formula & space group & case & experimental value & theory & remark & volume per atom [Å^3/atom] \\
\hline
Ta$_2$TiW$_5$ & I4/mmm & - & - & mBEEF & - & 15.8 \\
Al5P2As3 & C2 & - & - & DFT-PBEsol & - & 21.8 \\
BiIrS & P2$_1$3 & - & - & SCAN & - & 19.3 \\
Zr2Rh2BiSb & P-4m2 & - & - & DFT-PBEsol & - & 20.9 \\
ordered Ga$_{0.4}$In$_{0.6}$As$_{0.6}$Sb$_{0.4}$ & Imm2 & - & - & PET-MAD-S 1.6 (machine-learned potential) & - & 28.5 \\
NiTa$_3$ & Pm-3n & - & - & TM & - & 16.1 \\
BaPt$_5$ & P6/mmm & - & - & HSEsol+SOC & - & 18.7 \\
C$_2$TiW & P-6 & - & - & hybrid DFT (HSE06) & - & 11.1 \\
STe$_2$Zn$_3$ & Cmc2$_1$ & - & - & DFT-PBEsol & - & 24.7 \\
La6LuScO2 & Fm-3m & - & - & DFT-PBEsol & - & 25.8 \\
strontium carbonate (SrCO$_3$) & P2$_1$/m & - & SrCO3 (Pnma): volume = 12.95 Å³/atom (diffraction) & DFT-PBEsol & - & 13.1 \\
Bi$_2$Sn$_2$Te$_5$ & Cm & - & - & DFT-PBEsol & - & 33.6 \\
In2SnGeBi2 & Pm & - & - & DFT-PBEsol & - & 26.4 \\
CdS$_2$SeZn$_2$ & C222 & - & - & Stillinger-Weber (force field) & doubtful: it relaxed to a cell whose proportions differ from the given one's by over 8% & 21.3 \\
Ag$_2$FrRbTe$_2$ & C2/m & - & - & HISS & - & 37.0 \\
MoP & P-6m2 & +1% biaxial strain in the (11-20) plane & unstrained MoP (P-6m2): volume = 14.35 Å³/atom (diffraction) & BLYP & - & 15.5 \\